Simulation summary

1. SiBiTe₃ (P-31m, #162): r²SCAN+rVV10 calculated direct gap E_g,dir 1.125 eV [measured: SiBiTe3 (R-3): band gap = 0.25 eV (infrared absorption edge)]
2. CdHg₂Zn₂Te₅ (C2, #5): AM05 calculated direct gap E_g,dir 0.363 eV
3. Mg₂C₃ (dimagnesium tricarbide) (C2/m, #12), (100) surface, t_film = 14.0 Å: mBEEF calculated direct gap E_g,dir 1.593 eV
4. FrLiZnPo₂(100) surface (I-4m2, #119), t_film = 9.1 Å: HISS calculated direct gap E_g,dir 1.792 eV
5. BaTlAs (P3m1, #156): optB88-vdW calculated direct gap E_g,dir 1.104 eV
6. AgNCO (P2₁/m, #11), nanosheet, 1 monolayer: vdW-DF-C09 calculated direct gap E_g,dir 3.819 eV
7. CsPbTlCl₆(11-20) surface (P312, #149), t_film = 3.6 Å: hybrid DFT (HSE06) calculated direct gap E_g,dir 3.747 eV
8. Hf₃S₄Se₂ (P31m, #157), nanosheet, 2-layer-thick film: HSEsol calculated direct gap E_g,dir 2.276 eV
9. MgSnSi₂O₆ (R3, #146), nanosheet, 1 monolayer: HSE06+D3 calculated direct gap E_g,dir 4.844 eV
10. SnGeSeTe(11-20) surface (R3m, #160), t_film = 4.2 Å: HSEsol calculated direct gap E_g,dir 1.823 eV
11. BiNbO₄ (bismuth orthoniobate) (Cmc2₁, #36): sX-LDA calculated direct gap E_g,dir 3.715 eV [measured: BiNbO4 (P-1): band gap = 3.36 eV (powder, diffuse reflectance)]
12. RbBr₂Cl(010) surface (Cm, #8), t_film = 5.1 Å: DFT (PBEsol) calculated direct gap E_g,dir 2.411 eV
13. SnBr₂ (tin dibromide) (P-3m1, #164): HSEsol calculated direct gap E_g,dir 2.629 eV [measured: SnBr2 (Pnma): band gap = 3.4 eV]
14. SrSbO₂Cl(010) surface (P2₁/m, #11), t_film = 4.2 Å: DFT (PBEsol) calculated direct gap E_g,dir 2.902 eV
15. K₂NaNbSe₄, film with its surfaces parallel to the (100) planes, approximately 12 Å thick, indexed in the ordered unit cell, with Te on the outermost Se sites: HISS+SOC calculated direct gap E_g,dir 2.269 eV
16. monoclinic lanthanum orthotantalate(001) surface, t_film = 7.6 Å: hybrid DFT (HSE06) calculated direct gap E_g,dir 5.603 eV